Simulation summary

Compound; Symmetry; System; observed; Method; Remark; Result
wurtzite beryllium sulfide; P63mc, No. 186; -; -; PET-OMat-S (machine-learned potential); -; "average lattice thermal conductivity at room temperature 121.1 W/(m·K); κ_L (⊥ c, 300 K) 123.7 W/(m·K); c-axis κ_lat at room temperature 116.0 W/(m·K); isotopically pure lattice thermal conductivity κ_pure at room temperature, averaged over x, y and z 129.4 W/(m·K)"
Mg2SeS; P4/nmm, No. 129; 4 + 4 superlattice; -; r²SCAN; -; "average lattice thermal conductivity at room temperature 6.285 W/(m·K); κ_L (⊥ c, 300 K) 6.765 W/(m·K); c-axis κ_lat at room temperature 5.324 W/(m·K); isotopically pure lattice thermal conductivity κ_pure at room temperature, averaged over x, y and z 6.427 W/(m·K)"
MgHgO2; P63/mmc; -; -; r²SCAN; -; "average lattice thermal conductivity at room temperature 21.85 W/(m·K); κ_L (⊥ c, 300 K) 19.10 W/(m·K); c-axis κ_lat at room temperature 27.34 W/(m·K); isotopically pure lattice thermal conductivity κ_pure at room temperature, averaged over x, y and z 22.38 W/(m·K)"
CsNaMg2As2 (cesium sodium magnesium arsenide); P4mm, No. 99; -; -; r²SCAN; -; "average lattice thermal conductivity at room temperature 1.963 W/(m·K); κ_L (⊥ c, 300 K) 2.640 W/(m·K); c-axis κ_lat at room temperature 0.608 W/(m·K); isotopically pure lattice thermal conductivity κ_pure at room temperature, averaged over x, y and z 1.981 W/(m·K)"
Ca2PI; P-3m1, No. 164; -; -; GGA-PBEsol; doubtful: two programs disagree under PBEsol; "average lattice thermal conductivity at room temperature 1.125 W/(m·K); κ_L (⊥ c, 300 K) 1.322 W/(m·K); c-axis κ_lat at room temperature 0.731 W/(m·K); isotopically pure lattice thermal conductivity κ_pure at room temperature, averaged over x, y and z 1.129 W/(m·K)"
indium arsenate (InAsO4); Cmcm, No. 63; -; -; PET-OMAD-S (machine-learned potential); -; "average lattice thermal conductivity at room temperature 8.244 W/(m·K); isotopically pure lattice thermal conductivity κ_pure at room temperature, averaged over x, y and z 8.251 W/(m·K)"
CdZnTe2; Pmn21; -; Cd0.5Zn0.5Te (alloy, F-43m): thermal conductivity = 2.473 W/(m K) (295 K, photopyroelectric diffusivity and effusivity); PET-MAD-S 1.6 (machine-learned potential); -; "average lattice thermal conductivity at room temperature 4.893 W/(m·K); isotopically pure lattice thermal conductivity κ_pure at room temperature, averaged over x, y and z 4.991 W/(m·K)"
GaB7N8; P3m1, No. 156; -; -; PET-MAD-S 1.6 (machine-learned potential); -; "average lattice thermal conductivity at room temperature 122.5 W/(m·K); κ_L (⊥ c, 300 K) 115.2 W/(m·K); c-axis κ_lat at room temperature 137.0 W/(m·K); isotopically pure lattice thermal conductivity κ_pure at room temperature, averaged over x, y and z 144.4 W/(m·K)"
cubic lithium bismuthide; Fm-3m, No. 225; -; -; GGA-PBEsol; -; "average lattice thermal conductivity at room temperature 2.719 W/(m·K); isotopically pure lattice thermal conductivity κ_pure at room temperature, averaged over x, y and z 2.732 W/(m·K)"
rock-salt strontium sulfide; -; -; -; PET-OMat-S (machine-learned potential); -; "average lattice thermal conductivity at room temperature 10.88 W/(m·K); isotopically pure lattice thermal conductivity κ_pure at room temperature, averaged over x, y and z 10.95 W/(m·K)"
ZnCdSe2; P3m1; 4 + 4 superlattice; -; r²SCAN; -; "average lattice thermal conductivity at room temperature 4.072 W/(m·K); κ_L (⊥ c, 300 K) 4.562 W/(m·K); c-axis κ_lat at room temperature 3.093 W/(m·K); isotopically pure lattice thermal conductivity κ_pure at room temperature, averaged over x, y and z 4.191 W/(m·K)"
CdHg2Zn3S6; P3m1; -; -; GGA-PBEsol; doubtful; "average lattice thermal conductivity at room temperature 1.675 W/(m·K); c-axis κ_lat at room temperature 0.749 W/(m·K); isotopically pure lattice thermal conductivity κ_pure at room temperature, averaged over x, y and z 1.706 W/(m·K)"
zinc-blende aluminum arsenide; F-43m, No. 216; -; thermal conductivity = 91 W/(m K) (zincblende, 298 K); r²SCAN; -; "average lattice thermal conductivity at room temperature 101.5 W/(m·K); isotopically pure lattice thermal conductivity κ_pure at room temperature, averaged over x, y and z 101.5 W/(m·K)"
wurtzite ZnS; P63mc; -; "ZnS (cubic, F-43m): thermal conductivity = 27 W/(m K) (single crystal, undoped); ZnS (phase not stated): thermal conductivity = 27 W/(m K) (polycrystal, CVD, multispectral grade); ZnS (wurtzite, P63mc): thermal conductivity = 27 W/(m K) (in the basal plane)"; PET-OMat-S (machine-learned potential); -; "average lattice thermal conductivity at room temperature 31.42 W/(m·K); κ_L (⊥ c, 300 K) 31.07 W/(m·K); c-axis κ_lat at room temperature 32.12 W/(m·K); isotopically pure lattice thermal conductivity κ_pure at room temperature, averaged over x, y and z 34.54 W/(m·K)"
alpha-boron suboxide; -; at 2 GPa; -; PET-MAD-S 1.6 (machine-learned potential); -; "average lattice thermal conductivity at room temperature 146.6 W/(m·K); κ_L (⊥ c, 300 K) 159.9 W/(m·K); c-axis κ_lat at room temperature 120.2 W/(m·K); isotopically pure lattice thermal conductivity κ_pure at room temperature, averaged over x, y and z 167.1 W/(m·K)"
MgZnO2 (magnesium zinc oxide); Cmmm, No. 65; at 3 GPa; -; r²SCAN; -; "average lattice thermal conductivity at room temperature 26.64 W/(m·K); isotopically pure lattice thermal conductivity κ_pure at room temperature, averaged over x, y and z 28.39 W/(m·K)"
B2PSb; R3m, No. 160; +0.5% uniaxial strain along [0001]; -; PET-OMat-S+D3(BJ) (machine-learned potential); -; "average lattice thermal conductivity at room temperature 108.6 W/(m·K); κ_L (⊥ c, 300 K) 140.2 W/(m·K); isotopically pure lattice thermal conductivity κ_pure at room temperature, averaged over x, y and z 126.5 W/(m·K)"
AgAuAl2O4 (silver gold aluminum oxide); P-6m2, No. 187; +2% uniaxial strain along [0001]; -; PET-OMat-S (machine-learned potential); -; "average lattice thermal conductivity at room temperature 26.18 W/(m·K); κ_L (⊥ c, 300 K) 30.34 W/(m·K); c-axis κ_lat at room temperature 17.86 W/(m·K); isotopically pure lattice thermal conductivity κ_pure at room temperature, averaged over x, y and z 26.35 W/(m·K)"
Ga4P3As; R3m, No. 160; -; -; PET-OMAD-S (machine-learned potential); -; "average lattice thermal conductivity at room temperature 32.88 W/(m·K); κ_L (⊥ c, 300 K) 37.38 W/(m·K); isotopically pure lattice thermal conductivity κ_pure at room temperature, averaged over x, y and z 34.07 W/(m·K)"
Mg2CdC3N6; C2/m; -; -; PET-OMAD-S (machine-learned potential); -; "average lattice thermal conductivity at room temperature 6.105 W/(m·K); isotopically pure lattice thermal conductivity κ_pure at room temperature, averaged over x, y and z 6.162 W/(m·K)"
BeZnTe2 (beryllium zinc telluride); P-4m2, No. 115; +0.8% uniaxial strain along [110]; -; PET-OMat-S (machine-learned potential); -; "average lattice thermal conductivity at room temperature 17.05 W/(m·K); κ_L (⊥ c, 300 K) 18.15 W/(m·K); c-axis κ_lat at room temperature 14.84 W/(m·K); isotopically pure lattice thermal conductivity κ_pure at room temperature, averaged over x, y and z 18.47 W/(m·K)"
MgZnTe2 (magnesium zinc telluride); P-4m2, No. 115; 1 + 1 superlattice; -; PET-OMAD-S (machine-learned potential); -; "average lattice thermal conductivity at room temperature 10.53 W/(m·K); κ_L (⊥ c, 300 K) 11.20 W/(m·K); c-axis κ_lat at room temperature 9.190 W/(m·K); isotopically pure lattice thermal conductivity κ_pure at room temperature, averaged over x, y and z 10.88 W/(m·K)"
aluminum vanadate (AlVO4); Cmcm, No. 63; -; -; PET-OMAD-S+D3(BJ) (machine-learned potential); -; "average lattice thermal conductivity at room temperature 23.89 W/(m·K); isotopically pure lattice thermal conductivity κ_pure at room temperature, averaged over x, y and z 23.92 W/(m·K)"
diamond (carbon); -; -; thermal conductivity = 2200 W/(m K) (300 K); rev-vdW-DF2; -; "average lattice thermal conductivity at room temperature 2206 W/(m·K); isotopically pure lattice thermal conductivity κ_pure at room temperature, averaged over x, y and z 3077 W/(m·K)"